First-principles data

Measurements on Ga2Ca (P63/mmc) find a formation enthalpy of -116 kJ/mol (give or take 0.05, at 298 K, by liquid-gallium solution calorimetry). When Ga2Ca (No. 227) is calculated with DFT-LDA, the E_f is -0.52 eV atom⁻¹. In the lab, unstrained Mg3Sb2 (P-3m1) shows a volume of 26.18 Å³/atom (diffraction). When Mg3Sb2 (No. 164) (biaxial ε∥ = -0.5%, (11-20) plane) is calculated with PET-OMat-S (machine-learned potential), the average volume per atom is 26.4 Å^3/atom. We ran DFT (PBEsol) on an isolated sheet of ordered SnS0.5Se0.5 (constrained to the Ge2SSe lattice) and found that its ionization energy is 4.21 eV. We ran PBE0@PBE on Cd2MgS3 (No. 44) (constrained to the MgCd2Se3 lattice) and found that its calculated minimum direct band gap is 2.995 eV. When La2FeSiO6 (P4/mmm) is calculated with DFT (PBEsol), the magnetic moment is 0.27 Bohr magnetons per atom. When Ni3B (No. 62) (uniaxial strain ∥ [010]: -2.4%) is calculated with r2SCAN meta-GGA, the maximum first-shell bond length around boron is 2.216 Å and the ⟨ε⊥⟩ is 0.860 %. We ran WC on YbSi (No. 63) (uniaxial strain ∥ [100]: +1.6%) (remark: doubtful: the average over energy may be far from the value at the Fermi level itself, and can even change the other way) and found that its mean density of states in a window of roughly ±0.2 eV centred on EF is 2.905 states/eV per atom. When Cu5Mo2Ti3 (No. 156) is calculated with EAM (force field) (remark: without LO-TO splitting), the highest Γ-point phonon frequency is 271 cm⁻¹. We ran DFT (PBEsol) on HfGeTiO6 (P3m1) (remark: doubtful: it includes the strain energy of another functional's geometry) and found that its E_f is -2.57 eV atom⁻¹. Measurements on SnO2 (P42/mnm) find an electron mass of 0.3 m_e (density-of-states). We ran PBE+D3(BJ) on rutile SnO2 (P42/mnm) and found that its electron band mass is 0.17 m₀. We ran PET-OMat-S+D3(BJ) (machine-learned potential) on ordered AlP0.6As0.4 (No. 160) and found that its E_f is -0.50 eV atom⁻¹. We ran DFT (PBEsol) on V2SnSiO8 (Imm2) and found that its calculated density is 5.300 g/cm3, its average nearest-neighbor distance is 1.842 Å, its lattice constant a is 6.325 Å, its lattice constant b is 6.326 Å, its unit-cell parameter c is 5.899 Å and its ⟨d⟩ from the V site to its 6 NNs is 1.930 Å. We ran PBE+D3(BJ) on ordered W0.5Mo0.5S1.25Se0.75 (No. 156) (biaxial ε∥ = +3%, (0001) plane) and found that its average volume per atom is 19.1 Å^3/atom. When Hf4Ti4CN7 (No. 38) is calculated with BLYP (remark: doubtful: it includes the strain energy of another functional's geometry), the E_f is -1.59 eV atom⁻¹. When TaNbO5 (C2/m) (at 6 GPa) is calculated with HSE06@PBE, the calculated bandgap is 3.94 eV. We ran DFT (PBEsol) on CrTi2ZrC4 (No. 12) and found that its mean density of states in a window of roughly ±0.2 eV centred on EF is 0.443 states/eV per atom, its degree of spin polarisation around EF is 41.75 % and its maximum spin magnetic moment on a single atom is 1.250 μB. When WMoSSe3 (Cm) (+1.8% shear strain between [010] and [100]) is calculated with PBE+D3(BJ), the lowest ω_opt(Γ) (< 0 if imaginary) is 107.4 cm⁻¹, the average high-frequency dielectric constant is 13.58 and the n∞ (orientational average) is 3.686. When PbLa2TiO6 (R-3) is calculated with MACE-MPA-0 (machine-learned potential), the VRH shear modulus G is 39.17 GPa, the VRH-averaged elastic modulus E is 103.5 GPa, the single-crystal elastic constant C11 is 216.7 GPa, the single-crystal elastic constant C12 is 116.5 GPa, the single-crystal elastic constant C13 is 44.45 GPa and the single-crystal elastic constant C33 is 110.5 GPa. As measured, unstrained ZnSe (wurtzite, P63mc) has a = 4.01, c = 6.54 Å and a density of 5.26 g/cm³ (300 K). We ran DFT (PBEsol) on wurtzite ZnSe (P63mc) (+1% biaxial strain in the (0001) plane) and found that its lattice constant a is 4.020 Å, its unit-cell parameter c is 6.500 Å, its calculated density is 5.271 g/cm3, its average nearest-neighbor distance is 2.449 Å, its shortest Zn–neighbor distance in the first coordination shell is 2.449 Å and its maximum first-shell bond length around zinc is 2.455 Å. We ran MACE-MPA-0 (machine-learned potential) on Ti2N2O (No. 139) (remark: without LO-TO splitting) and found that its highest Γ-point phonon frequency is 698 cm⁻¹. We ran DFT (PBE) on ordered Zr0.75Ti0.25O2 (No. 25) and found that its calculated bandgap is 2.64 eV. We ran DFT-LDA on RuTiBa2O6 (No. 123) (remark: doubtful) and found that its magnetic moment is 0.00 Bohr magnetons per atom. When Pd2PtTiGe2 (No. 10) is calculated with PET-OMAD-S (machine-learned potential) (remark: without LO-TO splitting), the highest Γ-point phonon frequency is 250 cm⁻¹. When InMn2BiO6 (No. 146) is calculated with HSE06 hybrid DFT, the maximum spin magnetic moment on a single atom is 4.245 μB. When ZnCd2SeTe2 (No. 44) is calculated with WC, the reciprocal of the direction-averaged inverse hole effective mass is 0.146 m₀. We ran r2SCAN+SOC on Th2SbN2 (No. 139) (ε_biax = -3% in the (001) plane, all other strains zero) and found that its calculated bandgap is 0.00 eV. We ran DFT (PBEsol) on wurtzite AlN (uniaxial strain ∥ [0001]: +2%) and found that its electron band mass is 0.29 m₀. When an isolated sheet of GaIn5Se6 is calculated with DFT (PBE), the calculated bandgap is 1.72 eV. We ran PET-OMat-S (machine-learned potential) on CuRuCo6Ta4 (No. 8) and found that its lowest ω_opt(Γ) (< 0 if imaginary) is -60.01 cm⁻¹. We ran DFT (PBEsol) on orthorhombic NiGe (No. 62) (uniaxial strain ∥ [100]: +1.6%) and found that its calculated bandgap is 0.00 eV. When Si2N2O (Cmc21) (+2% biaxial strain in the (100) plane) is calculated with PBE+D3, the electron band mass is 0.45 m₀. We ran DFT-LDA on SnMgO2 (No. 99) and found that its calculated minimum direct band gap is 1.877 eV.